Calculations on Mo2SeTe3 in No. 156 (P3m1 order with 20% unlike pairs) with LDA yield a volume of 23.4 Å³/atom.

Calculations on Sn4Se3S5 in No. 8 with PET-MAD-S 1.6+D3(BJ) (machine-learned potential) yield a volume of 24.1 Å³/atom.

Calculations on GeSi5N8 in No. 6 (+2% biaxial strain in the (001) plane) with GFN1-xTB (tight binding) yield a volume of 11.8 Å³/atom.

With MS2, we obtain for cadmium germanium diphosphide (CdGeP2) in No. 115 (at 2 GPa) a volume of 22.0 Å³/atom. In the lab, CdGeP2 (I-42d) at ambient pressure shows a volume of 22.15 Å³/atom (diffraction).

With GGA-PBE, we obtain for spinel trigermanium tetranitride (+2% uniaxial strain along [110]) a volume of 10.4 Å³/atom.

Calculations on PbZnSTe in Pmmn with PET-OMAD-S (machine-learned potential) yield a volume of 24.0 Å³/atom.

Calculations on TbFe8Al4 in I4/mmm with GGA-PBE yield a volume of 13.7 Å³/atom.

Calculations on Be3Ga in No. 187 with GGA-PBEsol yield a volume of 11.0 Å³/atom.

With GGA-PBE, we obtain for Ti2SeS in No. 44 a volume of 16.1 Å³/atom.

With rev-vdW-DF2, we obtain for BiSb3Se3Te3 in R3m (at 3 GPa) a volume of 28.4 Å³/atom.

With LDA, we obtain for rhombohedral BiAlO3 in No. 161 a volume of 10.7 Å³/atom.

With Stillinger-Weber (force field), we obtain for zinc-blende ZnTe a volume of 28.4 Å³/atom. When ZnTe (F-43m) is measured, the volume is 28.22 Å³/atom (diffraction).

With GGA-PBEsol, we obtain for AuGaOS in P3m1 a volume of 16.3 Å³/atom.

With LAK, we obtain for ScAlN2 in No. 123 a volume of 10.2 Å³/atom.

With PBE+U, we obtain for K4NaMnO4 in Pmmn a volume of 19.6 Å³/atom.

Calculations on In3Ga4P7 in No. 160 (-1.5% biaxial strain in the (0001) plane) with GGA-PBEsol yield a volume of 21.8 Å³/atom.

With SevenNet-0 (machine-learned potential), we obtain for CuMnS2 in R-3m (remark: not the ground state) a volume of 15.2 Å³/atom.

Calculations on LaAgO3 in No. 221 (at 15 GPa) with r²SCAN yield a volume of 12.4 Å³/atom.

With GGA-PBEsol, we obtain for Mo2N in I41/amd a volume of 11.8 Å³/atom. Experiment gives it a volume of 11.76 Å³/atom (diffraction).

Calculations on cubic sodium tetrathioantimonate with GGA-PBEsol yield a volume of 22.5 Å³/atom. When Na3SbS4 (P-421c) is measured, the volume is 23.39 Å³/atom (diffraction).

Calculations on Ba2LaNbO6 in No. 225 with BLYP yield a volume of 17.3 Å³/atom. In the lab, Ba2LaNbO6 (C2/m) shows a volume of 15.61 Å³/atom (300 K, diffraction).

With SevenNet-0 (machine-learned potential), we obtain for HfZrGe2O8 in I-4 (+1% biaxial strain in the (001) plane) a volume of 10.8 Å³/atom.

With GFN1-xTB (tight binding), we obtain for zinc-blende gallium monophosphide in No. 216 (+2.4% biaxial strain in the (001) plane) a volume of 23.1 Å³/atom. As measured, unstrained GaP (F-43m) has a volume of 20.24 Å³/atom (diffraction).

Calculations on TiVO4 in No. 65 with PET-OMat-S (machine-learned potential) yield a volume of 10.5 Å³/atom.

Calculations on K2NaBiF6 in No. 123 with GGA-PBEsol yield a volume of 18.7 Å³/atom.

With GGA-PBE, we obtain for NaSr2CBr in No. 99 (+0.75% uniaxial strain along [100]) a volume of 30.8 Å³/atom.

With r²SCAN, we obtain for BaSrHf2O6 in No. 44 a volume of 14.2 Å³/atom.

Calculations on diniobium pentoxide (Nb2O5) in No. 139 with PET-MAD-S 1.6 (machine-learned potential) yield a volume of 18.8 Å³/atom. Experiment gives Nb2O5 (C2/c) a volume of 11.91 Å³/atom (diffraction).

Calculations on Ta2TiC3 in No. 164 with r²SCAN yield a volume of 10.8 Å³/atom.

With GGA-PBEsol, we obtain for Y3Sc2In3N8 in Cm a volume of 12.9 Å³/atom.

With GGA-PBE, we obtain for PdNiGeSi in No. 31 a volume of 14.5 Å³/atom.

With MACE-MPA-0 (machine-learned potential), we obtain for 2H-SiGe a volume of 21.9 Å³/atom.